rubidium scandium oxide (RbScO2) (space group P4/nmm, no. 129), at 3 GPa by DFT (LDA) => average volume per atom 16 Å3/atom; vs experimental value: RbScO2 (P63/mmc) at ambient pressure: volume 14.63 Å³/atom (diffraction)
Ti3W intermetallic (space group Immm, no. 71) by DFT-r2SCAN => average volume per atom 17 Å3/atom
SbNS2Cl6 (space group Immm, no. 71), at 1.5 GPa by PBEsol+D3 => average volume per atom 23 Å3/atom; vs experimental value: SbNS2Cl6 (Immm) at ambient pressure: volume 26.22 Å³/atom (diffraction)
stannite-type Cu2CdSnTe4, -0.8% uniaxial strain along [001] by DFT (LDA) => average volume per atom 28 Å3/atom
BeGeN2 (space group I-42d, no. 122) by PET-OMat-S (machine-learned potential) => average volume per atom 9 Å3/atom
Cs2TeBr4I2 (space group C2/m, no. 12) by PET-OMAD-S+D3(BJ) (machine-learned potential) => average volume per atom 35 Å3/atom
La2NiCu intermetallic (space group Amm2, no. 38) by DFT-PBEsol => average volume per atom 23 Å3/atom
Sr2CaPd3Si6 (space group C2/m) by DFT-r2SCAN (remark: doubtful: it relaxed to a cell whose proportions differ from the given one's by over 8%) => average volume per atom 20 Å3/atom
Na3AgBr3I (space group Pm-3m, no. 221) by DFT-PBEsol => average volume per atom 26 Å3/atom
barium indium zinc germanide (BaInZn2Ge) (space group Imm2, no. 44) by DFT-r2SCAN => average volume per atom 23 Å3/atom
HfZrTiMnAl3 (space group P3m1) by mBEEF (remark: doubtful) => average volume per atom 17 Å3/atom
Al4Si (space group I4/m) by MACE-MPA-0 (machine-learned potential) => average volume per atom 16 Å3/atom
CsRbPdF4 (space group Pmmm) by N12 => average volume per atom 23 Å3/atom
CuCoS2 (space group P21/m) by DFT-r2SCAN => average volume per atom 16 Å3/atom
InB3N2As2 (space group P3m1, no. 156) by r2SCAN-L => average volume per atom 13 Å3/atom
BaCaPF (space group P4/nmm, no. 129) by r2SCAN+SOC => average volume per atom 26 Å3/atom
BaSbAuTe3 (space group P2_1/m, no. 11) by DFT-r2SCAN => average volume per atom 34 Å3/atom
YZrPt intermetallic (space group P4/nmm, no. 129) by DFT-HSE06 => average volume per atom 24 Å3/atom
rutile GeO2 by MACE-MPA-0 (machine-learned potential) => average volume per atom 10 Å3/atom; vs experimental value: volume 9.26 Å³/atom (diffraction)
BaSbBiO6 (space group P312, no. 149) by DFT-PBEsol => average volume per atom 17 Å3/atom
ordered CdS0.4Te0.6 (space group R3m, no. 160) by DFT-PBEsol => average volume per atom 30 Å3/atom
ordered Ga0.2Al0.8N (space group I4/m, no. 87) by DFT-PBEsol => average volume per atom 9 Å3/atom
KAuC2 (space group P42/mmc) by optB88-vdW => average volume per atom 25 Å3/atom
TiCo5 intermetallic (space group Cmmm, no. 65) by SevenNet-0 (machine-learned potential) => average volume per atom 11 Å3/atom
CuAl3P2Se2 (space group P-4m2) by DFT-PBEsol => average volume per atom 21 Å3/atom
hafnium niobium indium carbide (HfNbInC) (space group P-3m1, no. 164) by MS-PBEl => average volume per atom 17 Å3/atom
platinum aluminum gallium germanide (Pt4AlGa3Ge4) (space group P-43m, no. 215), +2% uniaxial strain along [001] by DFT-HSE06 => average volume per atom 18 Å3/atom
InGa4PAs4 (space group R3m, no. 160) by WC => average volume per atom 24 Å3/atom
Zn5S2SeTe2 (space group Cm, no. 8) by DFT-r2SCAN => average volume per atom 24 Å3/atom
Nb2RuMo intermetallic (space group Pmmm, no. 47) by DFT-r2SCAN => average volume per atom 16 Å3/atom
cesium aluminum silicide (CsAlSi) (space group P-6m2, no. 187) by AM05 => average volume per atom 32 Å3/atom
AgGaSeTe (space group I212121) by DFT-PBEsol => average volume per atom 27 Å3/atom